We ran PBE on In3Sc2YN6 (Cm, #8) (-1.2% equibiaxial strain in (001)) (remark: doubtful) and found that its electron effective mass is 0.21 m_e.

We ran PBEsol on Lu2Pt8GaSb (R3m) (at 20 GPa) and found that its change in volume is -8.808 %.

We ran r2SCAN on an ultrathin sheet of Pb2SSe (uniaxial strain of +1% in the sheet plane, transverse to the shortest primitive vector) (remark: doubtful) and found that its ionization potential is 4.55 eV.

We ran r²SCAN+rVV10 on SnSiTe (P4/nmm, #129) (+1.6% equibiaxial strain in (001)) and found that its density of states within about 0.2 eV of the Fermi level is 0.379 states/eV per atom and its mean in-plane stress, positive in tension is 2.020 GPa.

When Ruddlesden-Popper Sr2SnO4 (I4/mmm) (+2% biaxial strain in the (001) plane) is calculated with revPBE+D3(BJ), the calculated band gap is 2.76 eV. In the lab, unstrained Sr2SnO4 (Cmce) shows an optical gap of 4.6 eV (roughly, at an unstated temperature, by optical absorption).

We ran GLLB-SC on an ultrathin sheet of BiSnSbTe4 (strained +3% along both in-plane axes) and found that its electron effective mass is 0.13 m_e.

We ran PW91 on Hf2PbSrO6 (P4/mmm, #123) and found that its calculated band gap is 3.10 eV.

We ran GFN1-xTB (tight binding) on SiGe (P3m1, #156) and found that its lowest optical phonon at the zone centre (negative if imaginary) is 38.70 cm⁻¹.

We ran RPBE on TiTaCAl (R3m, #160) (cell parameters taken from TiTaCSi) and found that its density of states within about 0.2 eV of the Fermi level is 0.356 states/eV per atom and its mean Fermi velocity is 3.748 10⁵ m/s.

When LiCaMg2 (P4/mmm) (+2.4% biaxial strain in the (001) plane) is calculated with SCAN, the volume is 26.6 Å³/atom.

When ZrHfCN (P21/m, #11) is calculated with PBEsol, the volume is 12.0 Å³/atom.

We ran WC on NaCl-type barium telluride and found that its calculated smallest direct gap is 1.786 eV.

When 1H-AlCaSi (+1% equibiaxial strain in (0001)) is calculated with PW91, the calculated band gap is 0.00 eV. Experiment gives unstrained AlCaSi (P-6m2) a band gap of 0 eV (a metal, no gap).

When TiCa2GeO6 (P4/mmm, #123) is calculated with CHGNet 0.3.0 (machine-learned potential) (remark: without LO-TO splitting), the highest zone-center phonon is 784 cm-1.

We ran Stillinger-Weber (force field) on ZnHg2Se3 (I-4m2, #119) (remark: without LO-TO splitting) and found that its highest zone-center phonon is 305 cm-1.

We ran r²SCAN+D3(BJ) on SnHfS4 (P-3m1, #164) (-0.8% [11-20] uniaxial strain) (remark: doubtful) and found that its electron effective mass is 0.47 m_e.

We ran r²SCAN+D3(BJ) on W2Mo2S3Se5 (Cm) and found that its shortest distance from S to its first shell of neighbours is 2.402 Å and its longest distance from S to its first shell of neighbours is 2.424 Å.

When Ti4ZrN5 (Immm, #71) is calculated with LAK, the density of states within about 0.2 eV of the Fermi level is 0.414 states/eV per atom.

We ran r2SCAN on Fe3Ge2 (P-6m2, #187) and found that its density of states within about 0.2 eV of the Fermi level is 0.494 states/eV per atom, its spin polarisation near the Fermi level is -36.44 % and its largest spin moment on one atom is 2.733 μB.

We ran LAK on Ti2B (Fd-3m, #227) (cell parameters taken from Ti2C) and found that its density of states within about 0.4 eV of the Fermi level is 0.758 states/eV per atom.

When Cd2Ba3As4 (C2/m, #12) (-1.2% [010] uniaxial strain) is calculated with PBE, the longest distance from Cd to its first shell of neighbours is 2.870 Å and the mean transverse strain is 0.360 %.

We ran PBE+U on CrAu2TlF6 (Fm-3m, #225) and found that its volume is 17.1 Å³/atom.

When Mo4S3Se3Te2 (P3m1, #156) (+2.4% biaxial strain parallel to (0001), zero out-of-plane strain) is calculated with PBE+D3(BJ), the mean distance to the nearest neighbour is 2.527 Å, the shortest distance from S to its first shell of neighbours is 2.443 Å and the longest distance from S to its first shell of neighbours is 2.454 Å.

We ran PBEsol on Nb2CO (R-3m) (+1% uniaxial strain along [1-100]) and found that its volume is 11.2 Å³/atom.